Simulation summary

CuPt-ordered Ga₀.₅Al₀.₅As (112̄0) (space group R3m) (d_slab = 8.0 Å) was studied in GGA-PBE, where its calculated band-gap energy equals 1.0 eV.
trigonal ordered Mg₀.₅Zn₀.₅O (112̄0) (space group P3m1) (d_slab = 8.2 Å) was studied in HSE06@PBE, where its calculated band-gap energy equals 3.9 eV. When Mg0.5Zn0.5O (alloy) is measured, the band gap is 4.5 eV (film).
ilmenite sodium antimonate (space group R3̄) was studied in HSE06@PBE, where its calculated band-gap energy equals 4.7 eV. In the lab, it shows a band gap of 3.6 eV (ilmenite).
Within GGA-PBE, Co2CdSi (space group P4/mmm) is found to have a calculated band-gap energy of 0.0 eV.
Within HSEsol, a sheet of 1T-SnSe2 (space group P-3m1) (2 layers) is found to have a calculated band-gap energy of 1.2 eV. Experiment gives bulk SnSe2 (P-3m1) a band gap of 1.0 eV.
Within r²SCAN, scheelite-type CaZnF₄ (001) (d_slab = 11.0 Å) is found to have a calculated band-gap energy of 5.8 eV.
cubic cadmium selenide (110) (space group F4̄3m) (d_slab = 12.9 Å) was studied in PBE0@PBE, where its calculated band-gap energy equals 2.6 eV. In experiments on bulk CdSe (zinc blende, F-43m), the band gap is 1.71 eV.
Within LDA, orthorhombic ordered WSi₁.₅Ge₀.₅ (010) (space group Amm2) (d_slab = 9.1 Å) is found to have a calculated band-gap energy of 0.0 eV.
Within PBE0@PBE, ilmenite-type lithium tantalate (space group R3̄) is found to have a calculated band-gap energy of 7.0 eV. Experimentally, LiTaO3 (R3c) has a band gap of 4.64 eV (optical absorption edge).
The (100) surface of MoP2 (space group C2/m) (7.4 Å film) was studied in GGA-PBE, where its calculated band-gap energy equals 0.0 eV. Experiment gives bulk MoP2 (orthorhombic Cmc21) a band gap of 0 eV (metallic, no gap).
A sheet of Bi3SbS3Te3 (space group Pm) (1 layer) was studied in HSE06@PBE, where its calculated band-gap energy equals 1.3 eV.
Within rev-vdW-DF2, Cs2PdI2Br4 (space group I4/mmm) is found to have a calculated band-gap energy of 0.1 eV.
Within WC, tetragonal Ti₂PtAu (space group P4/mmm) is found to have a calculated band-gap energy of 0.0 eV.
ZrMoSe2Te2 (space group Pm) was studied in r²SCAN, where its calculated band-gap energy equals 0.0 eV.
Within HSE, ilmenite-type sodium niobium oxide (space group R3̄) is found to have a calculated band-gap energy of 5.6 eV. When NaNbO3 (Pbcm) is measured, the optical gap is 3.5 eV (at an unstated temperature, by electron energy-loss spectroscopy, on a polycrystal).
A two-dimensional structure of rhombohedral SnSb₂Te₄ (space group R3̄m) (layer number N = 1) was studied in rev-vdW-DF2, where its calculated band-gap energy equals 0.6 eV.
orthorhombic ordered Sn₀.₅Ge₀.₅N (space group Ima2) was studied in GLLB-SC, where its calculated band-gap energy equals 1.2 eV.
The (10-10) surface of wurtzite SiGe (space group P63mc) (16.9 Å film, hydrogen-capped) was studied in HSE06@PBE, where its calculated band-gap energy equals 1.2 eV. Experiment gives Si0.5Ge0.5 (alloy, amorphous) an optical gap of 1.45 eV (film, hydrogenated a-Si,Ge:H, about 50 at.% Ge, glow discharge, Tauc plot).
The (11-20) surface of MoSiC2 (space group P3m1) (9.3 Å film) was studied in r2SCAN+rVV10, where its calculated band-gap energy equals 0.0 eV.
Within LDA (VWN), PdAu3 (space group I4/mmm) is found to have a calculated band-gap energy of 0.0 eV.
rhombohedral Nb₆Fe₇ (space group R3̄m) was studied in GGA-PBE, where its calculated band-gap energy equals 0.0 eV.
A sheet of HfZr2Se6 (space group R-3) (2 layers) was studied in PBE0@PBE, where its calculated band-gap energy equals 1.8 eV.
A two-dimensional structure of rhombohedral ordered GaTe₀.₅Se₀.₅ (space group R3m) (layer number N = 1) was studied in HSE06@PBE, where its calculated band-gap energy equals 2.0 eV. Experiment gives GaTe0.5Se0.5 (alloy, monoclinic, C2/m) a band gap of 1.8 eV (nanostructure, photoluminescence).
The (100) surface of MgSn (space group Pmmn) (7.1 Å film) was studied in LDA, where its calculated band-gap energy equals 0.0 eV.